First-principles data

formula; symmetry; case; measured; method; ionization potential [eV]
MoSe2; -; sheet; -; PBE0@PBE; 5.79
Mg4CdS5; R3m; (11-20) surface, 6.1 Å film; -; PBE; 6.03
LiSi2N3; Cmc21, #36; (110) facet, 9.2 Å film; -; WC; 5.44
rocksalt SnSe; Fm-3m, #225; (001) facet, 12.0 Å film; SnSe (orthorhombic (GeS-type, Pnma)): ionisation energy = 4.92 eV ((100) face, XPS secondary cut-off); BLYP; 3.99
HgTe; -; (110) film, about 7 Å thick; -; r²SCAN; 5.15
GaPO4; C2221; (110) surface, 9.9 Å film; -; PBE; 7.90
GaAl2P3; P3m1, #156; (11-20) facet, 3.9 Å film; -; HSE06@PBE; 6.36
AgCl; P63mc, #186; (10-10) facet, 3.6 Å film; AgCl (Fm-3m): ionisation energy = 6 eV (photoemission threshold); HSE06@PBE; 6.64